We ran PET-OMat-S (machine-learned potential) on SnGeSi6 (P-42m) (+2.25% uniaxial strain along [110], other dimensions held) and found that its softest optical mode frequency at q = 0 (negative if unstable) is 84.45 cm⁻¹.
When ordered Ta0.5Nb0.5N (P-6m2) ((10-10)-plane biaxial strain: +1.2%) is calculated with WC, the electronic density of states near the Fermi level (within about 0.2 eV) is 0.188 states/eV per atom and the Fermi-surface average of vF is 4.338 10⁵ m/s.
We ran revPBE on a sheet of ZrVSb2Cl2 and found that its electronic density of states near the Fermi level (within about 0.2 eV) is 0.590 states/eV per atom.
We ran MACE-MPA-0 (machine-learned potential) on NiCo2Fe3 (Cmmm) and found that its volume per atom is 12 A^3/atom.
We ran DFT (LDA) on ReMoS4 (P-6m2) (pressure: 0.5 GPa) and found that its electronic density of states near the Fermi level (within about 0.2 eV) is 0.544 states/eV per atom.
We ran DFT-PBEsol on Ta2CS (Amm2) and found that its computed Eg is 0.0 eV.
We ran DFT-PBEsol on tetragonal cesium superoxide ((001)-plane biaxial strain: -1.2%) and found that its unit-cell parameter a is 4.271 Å, its unit-cell edge length c is 7.158 Å, its calculated density is 4.193 g/cm³, its average nearest-neighbor distance is 1.862 Å, its minimum first-shell distance around Cs is 2.910 Å and its longest Cs–neighbour distance in the first coordination sphere is 3.094 Å. Experimentally, unstrained CsO2 (I4/mmm) has a = 4.477, c = 7.35 Å (293 K, diffraction). Experimentally, unstrained CsO2 (tetragonal, I4/mmm) has a density of 3.77 g/cm³ (298 K).
We ran DFT-PBE on ordered Ga0.5Al0.5Sb (P-4m2) and found that its θD from elastic constants is 264.2 K.
When ZrSnPb2O6 (Fm-3m) is calculated with DFT-r2SCAN, the computed Eg is 3.0 eV.
We ran DFT-r2SCAN on CaAg (Cmcm) and found that its volume per atom is 27 A^3/atom. Measurements on CaAg (Cmcm) find a volume of 27.05 Å³/atom (diffraction).
When 9R-zinc sulphide is calculated with DFT-r2SCAN, the computed Eg is 2.8 eV. Experiment gives ZnS (sphalerite, F-43m) a band gap of 3.6 eV.
We ran DFT-PBE on LiAu (P2/m) and found that its electronic density of states near the Fermi level (within about 0.2 eV) is 0.278 states/eV per atom.
When Al2LuLaO6 (Pmma) (ordered, space group Pmma, 67% unlike pairs) is calculated with DFT-PBE, the formation enthalpy is -3.3 eV atom⁻¹.
When MnP-type nickel germanide ((010)-plane biaxial strain: -2%) is calculated with DFT-PBE (remark: doubtful), the E(ε) − E(0) is 5.346 meV atom⁻¹.
When NbTa2VO8 (Cmm2) ((001)-plane biaxial strain: -1%) is calculated with DFT-PBEsol, the volume per atom is 11 A^3/atom.
When ReNbS2Se2 (P-6m2) is calculated with DFT (LDA), the electronic density of states near the Fermi level (within about 0.2 eV) is 0.740 states/eV per atom.